Simulation summary

| Compound | Space group | Case | Theory | Result | expt. |
|---|---|---|---|---|---|
| Sn3GaHf5 | No. 193 | - | PBEsol | lattice constant a 8.538 Å; lattice constant c 5.755 Å; density 12.05 g/cm³; mean distance to the nearest neighbour 2.818 Å; shortest distance from Sn to its first shell of neighbours 2.937 Å; longest distance from Sn to its first shell of neighbours 3.617 Å | a = 8.556, c = 5.786 Å (single crystal, single-crystal X-ray diffraction) |
| zircon-type bismuth vanadate | - | +2.4% (001) biaxial strain | PBE | lattice constant a 7.571 Å; lattice constant c 6.388 Å; density 5.875 g/cm³; mean distance to the nearest neighbour 1.860 Å; shortest distance from Bi to its first shell of neighbours 2.491 Å; longest distance from Bi to its first shell of neighbours 2.495 Å | unstrained BiVO4 (I41/amd): a = 7.305, c = 6.463 Å (300 K, synchrotron powder XRD); unstrained BiVO4 (dreyerite, I41/amd): density 6.25 g/cm³ (X-ray) |
| ordered Sn0.4Ge0.2Si0.4 | No. 160 | - | PBEsol | lattice constant a 4.194 Å; lattice constant c 51.43 Å; density 4.658 g/cm³; mean distance to the nearest neighbour 2.531 Å | - |
| Hf2Zr4CB5 | P3m1 | -1% uniaxial strain along [0001] | PBEsol | lattice constant a 3.391 Å; lattice constant c 16.64 Å; density 7.893 g/cm³; mean distance to the nearest neighbour 2.382 Å; shortest distance from Hf to its first shell of neighbours 2.329 Å; longest distance from Hf to its first shell of neighbours 2.439 Å | - |
| Co4Sm3Si16 | No. 139 | - | PBE | lattice constant a 5.908 Å; lattice constant c 21.35 Å | - |
| GaBAs2 | R3m | - | PBEsol | lattice constant a 3.690 Å; lattice constant c 18.48 Å; density 5.266 g/cm³; mean distance to the nearest neighbour 2.177 Å; shortest distance from B to its first shell of neighbours 2.064 Å; longest distance from B to its first shell of neighbours 2.223 Å | - |
| TiWSi2 | No. 26 | -2% uniaxial strain parallel to [001] | PBEsol | lattice constant a 3.968 Å; lattice constant b 4.828 Å; lattice constant c 5.872 Å; density 8.499 g/cm³; mean distance to the nearest neighbour 2.496 Å; shortest distance from W to its first shell of neighbours 2.507 Å | - |
| beta-magnesium chloride | No. 164 | +1% (0001) biaxial strain | r2SCAN+D3(BJ) | lattice constant a 3.656 Å; density 2.357 g/cm³; mean distance to the nearest neighbour 2.508 Å; shortest distance from Cl to its first shell of neighbours 2.508 Å; longest distance from Cl to its first shell of neighbours 2.508 Å; strain normal to the (0001) plane -0.593 % | unstrained MgCl2 (P-3m1): a = 3.641, c = 5.927 Å (diffraction); unstrained MgCl2 (rhombohedral, R-3m): density 2.32 g/cm³ |
| GeSi4C5 | I-4m2 | - | PBE | lattice constant a 3.128 Å; lattice constant c 22.10 Å; density 3.763 g/cm³; mean distance to the nearest neighbour 1.907 Å; shortest distance from Ge to its first shell of neighbours 1.969 Å; longest distance from Ge to its first shell of neighbours 1.969 Å | - |
| Zr2HfCo6Si6 | No. 12 | - | r²SCAN | lattice constant a 14.21 Å; lattice constant b 5.251 Å; lattice constant c 5.460 Å; density 7.407 g/cm³; mean distance to the nearest neighbour 2.350 Å; β of the conventional cell 103.6 ° | - |
| RuAl2 | I4/mmm | - | PBE | lattice constant a 3.150 Å; lattice constant c 8.468 Å; density 6.127 g/cm³; mean distance to the nearest neighbour 2.605 Å; shortest distance from Ru to its first shell of neighbours 2.605 Å; longest distance from Ru to its first shell of neighbours 3.150 Å | RuAl2 (Fddd): density 6.206 g/cm³ (X-ray) |
| BiSbSe3 | No. 160 | at 2 GPa | r²SCAN | lattice constant a 4.060 Å; lattice constant c 27.22 Å; density 7.277 g/cm³; mean distance to the nearest neighbour 2.832 Å; shortest distance from Se to its first shell of neighbours 2.805 Å; longest distance from Se to its first shell of neighbours 3.088 Å | - |
| Zr3N2O3 | No. 36 | - | r²SCAN | lattice constant a 3.967 Å; lattice constant b 10.75 Å; lattice constant c 10.80 Å; density 5.044 g/cm³; mean distance to the nearest neighbour 2.079 Å | - |
| Hf4CN2 | No. 22 | - | PBEsol | lattice constant a 6.383 Å; lattice constant b 6.384 Å; lattice constant c 9.106 Å; density 13.50 g/cm³; mean distance to the nearest neighbour 2.220 Å | - |
| sodium molybdate | No. 227 | - | PBEsol | lattice constant a 9.090 Å; density 3.643 g/cm³; mean distance to the nearest neighbour 1.951 Å | a = 9.12 Å (spinel), density 3.6 g/cm³ (cubic, H1_1 type) |
| Mo3TaS8 | No. 187 | +4.5% uniaxial strain parallel to [0001] | r2SCAN+D3(BJ) | lattice constant a 3.206 Å; lattice constant c 25.69 Å; density 5.268 g/cm³; mean distance to the nearest neighbour 2.419 Å; shortest distance from S to its first shell of neighbours 2.411 Å; longest distance from S to its first shell of neighbours 2.441 Å | - |